CaCoF4 in I41/a, (001) surface, 5.5 Å film
functional: HSE06 hybrid DFT
calculated band-gap energy: 5.30 eV

Cu3Si in Pmmn, substitutional Fe on the Cu site (site 1 of 2), 1 out of 24
functional: HSE06 hybrid DFT
remark: doubtful: it includes the strain energy of another functional's geometry
substitution energy: 0.42 eV

SrSn2Se3 in P-3m1, neutral Sr self-interstitial, supercell of 24 atoms
functional: r2SCANh
calculated largest energy gap near the Fermi level: 1.084 eV
calculated HOMO-LUMO gap: 1.084 eV

ordered Ba0.5Sr0.5Hf0.5Zr0.5O3 in P21, substitutional Sc on the Ba site, 1 out of 4
functional: DFT (PBEsol)
remark: doubtful: the result may have an error that comes from the set-up or the analysis
⟨d_NN⟩ (dopant site, 12-fold coordination): 2.815 angstrom

Y2IrGa in P4/mmm, neutral Y vacancy defect, vs. pure elements, 32 atoms/cell
functional: DFT (PBEsol)
E_f: 2.58 eV

NiAl3 in Pnma, Zn substituting for Ni, 1 in 8
functional: r2SCAN meta-GGA
unit-cell edge length a: 6.561 angstrom
b: 7.389 angstrom
lattice parameter c: 4.807 angstrom
⟨d_NN⟩ (dopant site, 9-fold coordination): 2.576 angstrom
relative change in volume per atom: 1.713 %

Hf2CN in P4/nmm, (110) surface, 9.1 Å film
functional: HSE06 hybrid DFT
remark: doubtful
electron work function: 2.67 eV

LaPd5Al2 in I4/mmm, neutral Al vacancy defect, supercell of 32 atoms
functional: HSE06 hybrid DFT
DOS near E_F (about ±0.4 eV): 0.262 states/eV per atom

MoRu3Ni2 in Amm2, (010) surface, 5.3 Å film
functional: DFT (PBEsol)
electron work function: 4.49 eV

NiAs-type BaO in P63/mmc, substitutional As on the O site, 1 out of 24
functional: WC
remark: doubtful
calculated largest energy gap near the Fermi level: 1.194 eV
measured: undoped BaO (Fm-3m): band gap = 3.95 eV

RuRh4Al5 in P4/mmm, (110)-oriented surface, 8.4 Å thick film
functional: HSE12
DOS near E_F (about ±0.2 eV): 0.255 states/eV per atom

Zr3N2 in Immm
functional: DFT (PBEsol)
DOS near E_F (about ±0.4 eV): 0.447 states/eV per atom

ordered Mg0.75Zn0.25Ga in P-1, neutral Ga-on-Zn antisite, supercell of 32 atoms
functional: r2SCAN meta-GGA
DOS near E_F (about ±0.4 eV): 0.333 states/eV per atom

Ba2Au3Sn4As in P-4m2, neutral Sn vacancy defect (site 2 of 3), vs. pure elements, 30 atoms/cell
functional: HSE06 hybrid DFT
remark: doubtful: it includes the strain energy of another functional's geometry
E_f: 1.02 eV

Na2SrCoO4 in I-4, (100)-oriented surface, 5.7 Å thick film
functional: DFT (PBEsol)
magnetic moment: 0.38 Bohr magnetons per atom

PtS in P42/m, substitutional B on the Pt site (site 1 of 3), 1 out of 16
functional: MS-PBEl
remark: doubtful: it includes the strain energy of another functional's geometry
substitution energy: 2.71 eV